DFT results

AlScAg<sub>2</sub>O<sub>4</sub> (R-3m) was studied in MS-B86bl, where its electron band mass equals 0.52 mₑ.
ordered SrS<sub>0.2</sub>Se<sub>0.8</sub> (Immm) was studied in N12-SX, where its computed band gap E<sub>g</sub> equals 3.19 eV.
Within PBEsol, NiPt<sub>4</sub>Fe<sub>5</sub> (Pmmm) is found to have a total magnetic moment per atom of 1.61 μB per atom.
Cu<sub>5</sub>AuAg<sub>2</sub> (Amm2) (external pressure of 5 GPa) was studied in PET-OMat-S (machine-learned potential), where its average volume per atom equals 13.6 Å^3/atom.
SnCu<sub>4</sub>Mn (R3m) was studied in PBEsol, where its formation energy equals 0.05 eV per atom.
CuCNSe (P6<sub>3</sub>mc) was studied in HSE06+BSE, where its median optical transition energy E<sub>med</sub> equals 5.113 eV.
In experiments on C18H8S4 (P21/c), the volume is 11.50 Å³/atom (296 K, diffraction). C18H8S4 (P21/c) was studied in r²SCAN+D3(BJ), where its average volume per atom equals 11.6 Å^3/atom.
SmAsO4 (I41/a) (+1.6% biaxial strain in the (001) plane) was studied in PBEsol (remark: doubtful), where its shortest O–X distance (X in the first shell) equals 1.714 Å and its largest O–ligand distance in the first coordination shell equals 1.714 Å.
Li3N (P6/mmm) (-2.4% biaxial strain in the (0001) plane) was studied in PBEsol, where its hole effective mass m<sub>h</sub>* harmonically averaged over directions equals 1.347 mₑ, its strain-induced change in total energy equals 7.629 meV atom⁻¹ and its mean in-plane normal stress in the tension-positive convention equals -4.380 GPa.
Within PBEsol, Ti<sub>5</sub>C<sub>3</sub>P<sub>2</sub> (R-3m) is found to have a formation energy of -1.08 eV per atom.
Within PBEsol, gallium phosphate (C2/m) (with the lattice vectors of GaVO<sub>4</sub>) is found to have an electron band mass of 0.26 mₑ.
Within r2SCAN, Al<sub>6</sub>OsReU<sub>4</sub> (P-3m1) ([0001] axis strained uniaxially by +3%) is found to have a total magnetic moment per atom of 0.90 μB per atom.